First-principles data

crystal & symmetry & case & functional & remark & result & measured \\
\hline
Rb2VPAs & Immm & - & DFT-PBEsol & - & cell parameter a 4.734 Å; b-axis lattice constant 4.891 Å; lattice parameter c 11.80 Å; volumetric mass density 3.982 g/cm³; mean nearest-neighbor separation 2.751 Å & - \\
InAlN$_2$ & P3m1 & P3m1 ordering, 25% unlike pairs & DFT-PBE & - & cell parameter a 3.344 Å; lattice parameter c 10.96 Å; volumetric mass density 5.314 g/cm³; mean nearest-neighbor separation 1.986 Å & - \\
AlBN$_2$ & P-6m2 & 2 GPa & PBE+D3(BJ) & - & cell parameter a 2.861 Å; lattice parameter c 6.435 Å; volumetric mass density 2.396 g/cm³; mean nearest-neighbor separation 1.652 Å; smallest first-neighbour distance of aluminum 1.652 Å; longest Al–X distance (X = first-shell neighbor) 1.652 Å & - \\
Cd2TeSe & P-4m2 & -3% biaxial strain in the (001) plane & DFT-PBE & - & cell parameter a 4.388 Å; lattice parameter c 6.628 Å; volumetric mass density 5.613 g/cm³; mean nearest-neighbor separation 2.719 Å; smallest first-neighbour distance of tellurium 2.815 Å; longest Te–X distance (X = first-shell neighbor) 2.815 Å & - \\
CrMoN$_2$ & P-3m1 & 8 GPa & DFT-PBE & doubtful & cell parameter a 2.771 Å; lattice parameter c 5.370 Å; volumetric mass density 8.182 g/cm³; mean nearest-neighbor separation 2.058 Å; smallest first-neighbour distance of nitrogen 2.025 Å; longest N–X distance (X = first-shell neighbor) 2.154 Å & - \\
Cs$_2$Fe$_5$Sb$_4$ & Cmcm & - & DFT-PBE & - & cell parameter a 12.22 Å; b-axis lattice constant 6.699 Å; lattice parameter c 13.12 Å & - \\
AlTaO4 & Pbcn & +1% biaxial strain in the (010) plane & DFT-PBEsol & - & cell parameter a 4.519 Å; b-axis lattice constant 11.21 Å; lattice parameter c 4.815 Å; volumetric mass density 7.406 g/cm³; mean nearest-neighbor separation 1.902 Å; smallest first-neighbour distance of tantalum 1.924 Å & AlTaO4 (Pbcn): a = 4.473, b = 11.308, c = 4.775 Å (diffraction, on the paper's own axes); unstrained AlTaO4 (alumotantite, Pbcn): density = 7.47 g/cm³ \\
Li$_2$CrF$_6$ & P4$_2$/mnm & - & DFT-PBEsol & - & cell parameter a 4.572 Å; lattice parameter c 8.826 Å; volumetric mass density 3.239 g/cm³; mean nearest-neighbor separation 1.863 Å; smallest first-neighbour distance of chromium 1.818 Å; longest Cr–X distance (X = first-shell neighbor) 1.837 Å & - \\
elpasolite (dipotassium sodium aluminum hexafluoride) & - & +1% equibiaxial strain in (111) & DFT-PBEsol & - & cell parameter a 8.156 Å; volumetric mass density 2.965 g/cm³; mean nearest-neighbor separation 2.073 Å; smallest first-neighbour distance of sodium 2.256 Å; longest Na–X distance (X = first-shell neighbor) 2.256 Å; out-of-plane strain normal to (111) -0.707 % & unstrained K2NaAlF6 (Fm-3m): a = 8.116 Å (diffraction); unstrained K2NaAlF6 (elpasolite, Fm-3m): density = 2.99 g/cm³ (measured specific gravity) \\
GeBi$_2$Te$_4$ & R-3m & 3 GPa & rev-vdW-DF2 & - & cell parameter a 4.279 Å; lattice parameter c 40.24 Å; volumetric mass density 7.814 g/cm³; mean nearest-neighbor separation 3.007 Å; smallest first-neighbour distance of tellurium 2.957 Å; longest Te–X distance (X = first-shell neighbor) 3.217 Å & GeBi2Te4 (hexagonal, R-3m) at ambient pressure: a = 4.324, c = 41.38 Å; GeBi2Te4 (trigonal, R-3m) at ambient pressure: density = 7.512 g/cm³ (calculated from X-ray cell) \\
W$_3$MoO$_{12}$ & Pmm2 & uniaxial [001] strain of +1.5% & DFT-PBEsol & - & cell parameter a 5.307 Å; b-axis lattice constant 10.62 Å; lattice parameter c 3.996 Å; volumetric mass density 6.191 g/cm³; mean nearest-neighbor separation 1.823 Å; smallest first-neighbour distance of molybdenum 1.715 Å & - \\
TiMoN2 & P4/mmm & - & DFT-PBE & - & cell parameter a 3.031 Å; lattice parameter c 4.309 Å; volumetric mass density 7.211 g/cm³; mean nearest-neighbor separation 2.143 Å & - \\